First-principles data

LDA gives a (111)-oriented slab of CoSi2 (thickness ≈ 12 Å) a WF of 5.19 eV.
PBE gives the (110) surface of CsCl-type MgPd (Pm-3m) (4.5 Å film) a mean density of states in a window of roughly ±0.2 eV centred on EF of 0.354 states/eV per atom.
PBE predicts that a neutral vacant Sb site (site 4 of 5) in Ga3Al2Sb5 (Cm) (30-atom simulation cell) has a mean radial shift ⟨Δr⟩ of the defect's first neighbours (negative if inward) of -0.328 Å and a maximum atomic displacement in the host lattice of 0.793 Å.
HSE06@PBE predicts that SnGeSi2O8 (Pm) has a calculated maximum gap around the Fermi energy of 4.301 eV and a calculated occupied-unoccupied gap of 4.301 eV.
r²SCAN predicts that P replacing Sb in Na3SbO4 (P-43n) (1 of 4 replaced) (remark: doubtful) has a substitution energy E_sub of -4.79 eV.
PBE+D3(BJ) gives the (11-20) surface of GaAlP2 (P3m1) (9.6 Å film) an electron affinity of 4.00 eV.
PBEsol predicts that a Ta2O5(010) slab (Pmmn) (film 19.5 angstroms in thickness) has a surface energy γ of 0.77 J/m2.
PBE predicts that the (001) surface of rock-salt HfN (Fm-3m) (13.5 Å film) has a WF of 2.29 eV. As measured, HfN (Fm-3m) has a work function of 3.7 eV.
LDA gives AlInAsSb (Pmm2) a volume per atom of 27.8 Å3/atom.
PET-OMat-S (machine-learned potential) gives Ag replacing Sr in fluorite-type SrF2 (1 of 8 replaced) a substitution energy E_sub of 8.87 eV.
revPBE gives IrGa3 (P42/mnm) an enthalpy of formation of -0.32 eV per atom. In the lab, it shows a formation enthalpy of -165 kJ/mol (298 K, direct synthesis calorimetry).
r²SCAN predicts that BaSrPb2O6 (Imm2) has an electron effective mass m* of 0.44 m_0.